We ran SevenNet-0 (machine-learned potential) on Zn₂SSe (space group R3m, rhombohedral) (+1.6% uniaxial strain along [0001]) and found that its E_strain is 1.587 meV atom⁻¹ and its uniaxial stress (tension positive) is 1.452 GPa.
When Sb₆Al₂N₇P (space group Cm, monoclinic) is calculated with PET-OMat-S (machine-learned potential), the atomic volume is 17.0 Å^3/atom.
When MoZrTe₄ (space group P6̄m2, hexagonal) (+3% biaxial strain in the (0001) plane) is calculated with rev-vdW-DF2, the a-axis lattice constant is 3.824 Å, the lattice constant c is 13.74 Å, the density is 6.659 g/cm³, the ⟨dNN⟩ is 2.851 Å, the shortest bond length from Mo to its first coordination sphere is 2.799 Å and the largest Mo–ligand distance in the first coordination shell is 2.799 Å.
When NbZrC₂ (space group R3̄m, rhombohedral) is calculated with GGA-PBE, the theoretical bandgap is 0.00 eV.
We ran GGA-PBEsol on AgCo (space group Pm3̄m, cubic) and found that its electronic DOS in a window of about ±0.2 eV centered on the Fermi energy is 1.220 states/eV per atom, its average electron speed at the Fermi level is 2.796 10⁵ m/s, its DOS spin polarization near EF is -75.83 % and its max. atomic spin moment ms is 1.745 μ_B.
We ran GGA-PBEsol on stannite CZTSe (at 6 GPa) and found that its atomic volume is 21.1 Å^3/atom. Measurements on Cu2ZnSnSe4 (I-42m) at ambient pressure find a volume of 22.93 Å³/atom (diffraction).
We ran GGA-PBEsol on VLaLiAs₂ (space group Pmmm, orthorhombic) (spins alternating (010) planes) and found that its electronic DOS in a window of about ±0.4 eV centered on the Fermi energy is 0.443 states/eV per atom, its max. atomic spin moment ms is 2.070 μ_B and its ΔE with respect to the FM-initialized state is -155.0 meV per V atom.
When Ga₃PAs₂ (space group P3m1, trigonal) (at 4 GPa) is calculated with PET-OMat-S (machine-learned potential), the atomic volume is 21.6 Å^3/atom.
When W₂S₃Se (space group Cm, monoclinic) (at 3 GPa) is calculated with GFN1-xTB (tight binding), the atomic volume is 16.6 Å^3/atom.
When Te₂V₂O₉ (space group Fdd2, orthorhombic) (+1.5% biaxial strain in the (001) plane) is calculated with GGA-PBEsol, the largest Te–ligand distance in the first coordination shell is 1.943 Å and the perpendicular strain ε⊥ along the (001) normal is -0.643 %.
We ran SevenNet-l3i5 (machine-learned potential) on TaPb₂RuO₆ (space group Fm3̄m, cubic) and found that its Voigt–Reuss–Hill shear modulus is 70.33 GPa, its VRH Young's modulus is 186.3 GPa, its elastic tensor component C11 is 323.2 GPa, its elastic tensor component C12 is 104.3 GPa, its elastic tensor component C44 is 51.91 GPa and its ν (Hill average) is 0.325.
We ran PBEsol+SOC on wurtzite indium nitride (space group P6₃mc, hexagonal) and found that its theoretical bandgap is 0.00 eV. Experiment gives it a band gap of 0.7 eV (300 K, direct).
When AgLiGeO₃ (space group Pmm2, orthorhombic) (+0.5% uniaxial strain along [001]) is calculated with GGA-PBE, the theoretical bandgap is 0.61 eV.
When Mn₂Cu₂AsP (space group P4mm, tetragonal) is calculated with SevenNet-l3i5 (machine-learned potential) (remark: not the ground state), the heat of formation is -0.12 eV per atom.
We ran GGA-PBE on Fe₂LaBaO₆ (space group Fm3̄m, cubic) and found that its magnetic moment per atom is 0.65 μ_B/atom.
We ran LDA on ZnAg₂SiSe₄ (space group P3̄m1, trigonal) (remark: doubtful: it includes the strain energy of another functional's geometry) and found that its heat of formation is -0.06 eV per atom.
When MgCdZn3Se5 (space group R3m) is calculated with PET-OMat-S (machine-learned potential), the heat of formation is -0.78 eV per atom.
We ran GGA-PBEsol on PbInPtCu (space group F4̄3m, cubic) and found that its density is 12.92 g/cm³, its ⟨dNN⟩ is 2.894 Å, its a-axis lattice constant is 6.683 Å and its mean distance between the copper site and the 8 closest atoms is 2.894 Å.
We ran LDA on CsTlF3 (space group Fm-3m) (+2% biaxial strain in the (001) plane) and found that its atomic volume is 20.9 Å^3/atom.
When ZnCo₆GeC₂ (space group P4/mmm, tetragonal) is calculated with MACE-MPA-0 (machine-learned potential), the bulk modulus is 210 GPa.
We ran BLYP on AlCo₂Nb (space group P4/mmm, tetragonal) (remark: doubtful: it includes the strain energy of another functional's geometry) and found that its heat of formation is -0.32 eV per atom.
We ran GFN1-xTB (tight binding) on AlGa₃P₄ (space group Amm2, orthorhombic) (+1% biaxial strain in the (001) plane) and found that its E_strain is 1.392 meV atom⁻¹ and its half-trace of the in-plane stress tensor (compression negative) is 1.008 GPa.
When tausonite (strontium titanate) (+0.75% biaxial strain in the (111) plane) is calculated with GW (G₀W₀@PBE), the theoretical bandgap is 3.23 eV. Experiment gives unstrained SrTiO3 (Pm-3m) a band gap of 3.2 eV (298 K).
We ran r²SCAN on Cu₂Ru₄Ta₃Ti₃ (space group P3̄m1, trigonal) (+2.4% biaxial strain in the (0001) plane) and found that its half-trace of the in-plane stress tensor (compression negative) is 7.933 GPa.